Q: What does r²SCAN give for AsCsO$_3$ [Pma2, no. 28]?
A: The volume is 21 Å³ per atom.

Task: estimate the r2SCAN+rVV10 result for CaLaRuZn4 [P4/nmm].
Answer: formation energy -0.3 eV per atom

Q: What does r2SCAN+rVV10 give for tetragonal O$_3$PbTi?
A: The Fröhlich coupling α of the electrons is 2.33, the binding of the electrons' large polaron is 158.5 meV, the Fröhlich coupling α of the holes is 1.53, the binding of the holes' large polaron is 104.0 meV, the static permittivity behind the polarons is 69.0 and the mean energy of the longitudinal polar phonons is 67 meV.

Task: estimate the the Bethe-Salpeter equation (on r2SCAN's bands) result for α-LiAlO2 [R-3m] (gap: G0W0).
Answer: binding energy of the lowest singlet exciton by the Bethe-Salpeter equation 0.779 eV, height of the first bright exciton above the lowest singlet 0.000 meV, total oscillator strength of the first bright exciton 11.27 per nm³, best-polarised oscillator strength of the first bright exciton 16.9 per nm³ and height of the lowest singlet exciton above the lowest triplet 277.7 meV

Q: What does HSE give for RbNaBaH4 [I4mm]?
A: The calculated least direct gap is 4.36 eV.

When AlNaO4Si (nepheline, P63) is measured, the static permittivity is 6.82 (natural mineral).
Task: estimate the r2SCAN+rVV10 result for low carnegieite (AlNaO$_4$Si).
Answer: static dielectric constant 5

Q: What does anisotropic Eliashberg theory in r2SCAN give for AgH$_2$Pd$_2$ [I4/mmm, no. 139]?
A: The superconducting temperature by anisotropic Eliashberg theory in r2SCAN is 35.6 K.

Q: What does r²SCAN give for La$_2$NiO$_6$Zn [R$\bar{3}$, no. 148]?
A: The formation energy is -2.5 eV per atom.

Task: estimate the phonons alone in r2SCAN, at 300 K result for Ag$_{10}$CaP$_2$ [I4/mmm, no. 139].
Answer: mean free path of electrons at 300 K in r2SCAN 17.3 nm

Q: What does r²SCAN give for As$_2$Be$_3$ [P4$_2$/nmc, no. 137]?
A: The volume is 15 Å³ per atom.

Task: estimate the r²SCAN result for CdLaRh [P$\bar{6}$2m, no. 189].
Answer: root-mean-square Fermi velocity 4.41 10⁵ m/s and ratio of the middle to the lowest plasma frequency 1.0

Task: estimate the r²SCAN result for CrIS [P4$_2$/mmc, no. 131].
Answer: calculated band gap 0.3 eV

Task: estimate the GGA-PBE result for Cu5Sn [R32].
Answer: formation energy 0.0 eV per atom

Task: estimate the r²SCAN result for LaNOs [P4$_2$/mmc, no. 131] (remark: the magnetic order is undecided).
Answer: largest atomic moment 0.12 μB, magnetisation 0.03 T, size of the spin polarisation at Fermi level 18 % and lead of parallel spins over the best other order 3 meV per magnetic atom

Task: estimate the r2SCAN+rVV10 result for Cs2KVF6 [Fm-3m].
Answer: formation energy -3.3 eV per atom

Q: What does r2SCAN+rVV10 give for AuCsSe$_3$ [C2/c, no. 15]?
A: The density is 6.06 g/cm³, the energy above competing phases is 7 meV/atom and the cohesive energy is 3.10 eV/atom.

Q: What does r²SCAN give for F$_5$HfNa [Pnma, no. 62]?
A: The formation energy is -3.8 eV per atom.

Q: What does r²SCAN give for KY2PS2 [P-3m1]?
A: The calculated least direct gap is 2.03 eV.

Q: What does HSE give for RaAgTeF [P4/nmm]?
A: The calculated band gap is 2.2 eV.

Task: estimate the HSE result for Ba$_2$O$_6$TeZn [R$\bar{3}$m, no. 166].
Answer: net magnetic moment 0.0 μB per atom

Q: What does HSE give for FeCo2P6 [Pnnm]?
A: The calculated least direct gap is 1.42 eV.

Q: What does r²SCAN give for LiPdTe [F$\bar{4}$3m, no. 216]?
A: The net magnetic moment is 0.0 μB per atom.

Task: estimate the r2SCAN+rVV10 result for Ba3PbSe4 [Pm-3m].
Answer: formation energy -1.9 eV per atom

Experiment gives YPO4 (I41/amd) a highest zone-centre phonon of 1058 cm⁻¹ (Raman).
Q: What does HSE give for xenotime YPO4 [I41/amd] (remark: without LO-TO splitting)?
A: The highest zone-center phonon frequency is 1074 cm⁻¹.

Task: estimate the HSE06 with spin-orbit coupling result for Ba$_4$F$_7$SbTe$_2$ [R3m, no. 160].
Answer: excess of the least direct gap over the band gap with spin-orbit coupling in HSE06 0.46 eV and valley splitting of the valence edge in HSE06 138 meV

Q: What does r²SCAN give for CdISbSe$_2$ [C2/m, no. 12]?
A: The electronic permittivity is 9.11, the lowest optical vibration at Γ is 29 cm⁻¹, the highest vibration at Γ, with the longitudinal shift is 225 cm⁻¹ and the mean frequency of the polar vibrations is 42 cm⁻¹.

Task: estimate the GGA-PBEsol result for La$_3$Th [Pm$\bar{3}$m, no. 221].
Answer: density 8.33 g/cm³ and states at Fermi level 1.94 per eV per atom

Q: What does r2SCAN+rVV10, averaged at 300 K give for Nb3TeI7 [P3m1]?
A: The mean hole mass is 4.50 mₑ.

Task: estimate the r2SCAN, of the electrons alone, at long wavelengths result for FO$_2$V [Cc, no. 9].
Answer: birefringence 0.533 and refractive index 2.273

Q: What does r²SCAN give for AsBiO$_6$W [Pc, no. 7]?
A: The volume is 14 Å³ per atom.

Q: What does r²SCAN give for BeH$_2$ [I$\bar{4}$2d, no. 122] (temperature: 300)?
A: The lattice thermal conductivity along c at 300 K by the Boltzmann equation in r2SCAN is 20.72 W/(m K).

Task: estimate the HSE result for FTl [Cmcm, no. 63].
Answer: calculated least direct gap 3.69 eV